Task: estimate the r2SCAN result for CuAgAl2S3Te [Cm].
Answer: calculated bandgap energy 1.43 eV

Q: What does PBEsol give for strontium orthovanadate [R-3m, No. 166] (under uniaxial strain of +0.75% in the [1-100] direction)?
A: The strain energy per atom is 0.190 meV/atom and the tension-positive uniaxial stress is 0.669 GPa.

Task: estimate the PBEsol+SOC result for TiZnSn [P63/mmc, No. 194].
Answer: density of states within about 0.2 eV of the Fermi energy 0.855 states/eV per atom, highest spin magnetic moment among all atomic sites 0.598 μB and maximum absolute local orbital moment 0.008 μB

Q: What does WC give for RuAgCu2 [P2/m] (on the lattice of NiAgCu2)?
A: The density of states within about 0.2 eV of the Fermi energy is 0.666 states/eV per atom and the mean magnitude of the group velocity on the Fermi surface is 3.809 10⁵ m/s.

Q: What does HSE06 give for V4N [Pm-3m, No. 221]?
A: The density of states within about 0.2 eV of the Fermi energy is 0.674 states/eV per atom.

Q: What does PBEsol give for Hf3WO8 [P-4m2, No. 115]?
A: The density of states within about 0.4 eV of the Fermi energy is 0.312 states/eV per atom.

Task: estimate the PBEsol result for Ti3NbAl8 [Cm, No. 8].
Answer: volume per atom 15.7 A^3/atom

Q: What does r2SCAN give for Mo4CrSi3 [I4/mcm]?
A: The volume per atom is 13.7 A^3/atom.

Task: estimate the mTASK result for C6H4ClNO [P21, No. 4] (under 1 GPa pressure) (remark: doubtful).
Answer: directional harmonic mean hole mass ⟨1/mh*⟩⁻¹ 6.849 mₑ

Task: estimate the r2SCAN result for InAl2GaSb3As [Pm] (-1% biaxial strain in the (001) plane).
Answer: lattice parameter along the a axis 7.057 Å, unit cell dimension b 4.293 Å, c lattice constant 7.562 Å, mass density 4.920 g/cm3, average nearest-neighbor distance ⟨dNN⟩ 2.592 Å and minimum distance from Ga to its nearest neighbors 2.567 Å

Q: What does PBEsol give for CsTlTcFCl5 [P4mm, No. 99]?
A: The volume per atom is 25.9 A^3/atom.

Q: What does HSE06 give for CdZnSnO4 [P2/m, No. 10]?
A: The calculated bandgap energy is 2.39 eV.

Task: estimate the r2SCAN result for Si2BGe [C2/m, No. 12] (remark: doubtful: a label or description may not fit the structure that was computed).
Answer: density of states within about 0.2 eV of the Fermi energy 0.406 states/eV per atom

Task: estimate the MS2 result for Zr2Sn [P63/mmc, No. 194] (remark: doubtful: it includes the strain energy of another functional's geometry).
Answer: energy relative to the I4/mcm phase -37.02 meV/atom

Task: estimate the HISS result for Al9In3N2 [P-3m1, No. 164].
Answer: density of states within about 0.4 eV of the Fermi energy 0.282 states/eV per atom

Q: What does HSE06 give for V4Al23 [P63/mmc, No. 194]?
A: The calculated bandgap energy is 0.00 eV.

Task: estimate the PBEsol result for MnCo4Al5 [P4/mmm, No. 123] (under uniaxial strain of +1.5% in the [100] direction).
Answer: c lattice constant 14.38 Å, mass density 6.115 g/cm3, average nearest-neighbor distance ⟨dNN⟩ 2.457 Å, minimum distance from Al to its nearest neighbors 2.447 Å, maximum first-shell bond length around aluminum 3.130 Å and average strain perpendicular to the loading direction -0.453 %

Q: What does HSE12s give for Cu3AsTe4 [I-42m] (+4.5% shear strain between [110] and [001])?
A: The calculated bandgap energy is 0.00 eV.

Task: estimate the r2SCAN+rVV10 result for MgBi2O6 [P-31m, No. 162] (remark: doubtful: it includes the strain energy of another functional's geometry).
Answer: heat of formation -1.38 eV per atom

Q: What does optB88-vdW give for BaZn2As2 [P-3m1, No. 164] (under biaxial strain of +2% in the (0001) plane)?
A: The volume per atom is 25.2 A^3/atom.
As measured, unstrained BaZn2As2 (Pnma) has a volume of 23.19 Å³/atom (diffraction).

Task: estimate the HSE06 result for Y2ScAlO6 [R-3].
Answer: energy at which optical absorption first reaches 10 per micrometre 6.762 eV, power reflection coefficient at 589 nm 10.91 %, index of refraction at 589 nm 1.986, k at 589 nm 0.000, index of refraction at 193 nm 2.595 and k at 193 nm 0.012

Q: What does MACE-MPA-0 (machine-learned potential) give for Cd2Zn2Hg2S3Se3 [P1, No. 1] (P1-type order, 75% pairs of dissimilar atoms)?
A: The speed of sound (shear waves, polycrystal) is 1.729 km/s and the elastic-constant Debye temperature TD is 194.8 K.

Task: estimate the r2SCAN result for VCrMnGe [F-43m, No. 216] (remark: doubtful).
Answer: volume per atom 12.4 A^3/atom

Task: estimate the PBEsol result for Cu5AgNi2 [I4/mmm, No. 139].
Answer: bulk modulus 173 GPa

Q: What does DD-RSH-CAM give for Ag2AsOF5 [Imm2, No. 44] (under biaxial strain of -1% in the (001) plane)?
A: The calculated bandgap energy is 6.46 eV.

Q: What does HISS+SOC give for MgTaOs2 [P4/mmm, No. 123]?
A: The calculated bandgap energy is 0.00 eV.

Q: What does PBEsol give for NaNCO [R3m] (+2.4% biaxial strain in the (0001) plane, other dimensions held)?
A: The directional harmonic mean hole mass ⟨1/mh*⟩⁻¹ is 2.588 mₑ, the strain energy per atom is 1.884 meV/atom and the average in-plane stress (tensile positive) is 1.053 GPa.

Task: estimate the PBEsol result for Sc5Cu4Al [P4/mmm, No. 123] (under uniaxial strain of +4.5% in the [100] direction, other dimensions fixed).
Answer: density of states within about 0.2 eV of the Fermi energy 0.733 states/eV per atom, strain energy per atom 13.39 meV/atom and tension-positive uniaxial stress 5.311 GPa

Task: estimate the PBEsol+DMFT result for CaFe2Si2 [I4/mmm, No. 139] (under uniaxial strain of -3% in the [001] direction).
Answer: calculated bandgap energy 0.00 eV

Task: estimate the PET-OMat-S (machine-learned potential) result for magnesium tetraboride [Pnma, No. 62] (under biaxial strain of +1.2% in the (001) plane).
Answer: volume per atom 9.1 A^3/atom
In the lab, unstrained MgB4 (Pnma) shows a volume of 9.04 Å³/atom (diffraction).

Q: What does HSE06 give for TaSi7C3Ge5 [R3m, No. 160]?
A: The calculated bandgap energy is 0.00 eV.

Q: What does HSE06 give for Mo3S5Se [R3]?
A: The calculated Eg^dir is 1.166 eV.